When RbAu4In2 (I4/mcm) is measured, a = 8.835, c = 8.274 Å (293 K, diffraction). DFT (PBEsol) gives intermetallic RbAu4In2 in No. 140 an a-axis lattice constant of 8.834 Å, a lattice parameter c of 8.263 Å, a crystallographic density Dx of 11.36 g/cm3, an average distance from each atom to its closest neighbor of 2.844 Å and a smallest interatomic separation of 2.737 Å.

DFT (PBEsol) gives CuFeTi2O6 (copper iron titanium oxide) in No. 146 an a-axis lattice constant of 5.040 Å and a lattice parameter c of 13.82 Å.

r2SCAN+rVV10 gives ordered WS0.25Se1.75 in No. 6 an a-axis lattice constant of 5.685 Å, a cell length b of 3.283 Å and a lattice parameter c of 13.09 Å.

r2SCAN meta-GGA predicts that Y substituting for La (site 2 of 2) in cubic La2O3 in Ia-3 (1 in 16) has an a-axis lattice constant of 11.33 Å, an average of the 6 shortest interatomic distances from the doping site of 2.326 Å and a ΔV_atom/V_atom of -1.242 %.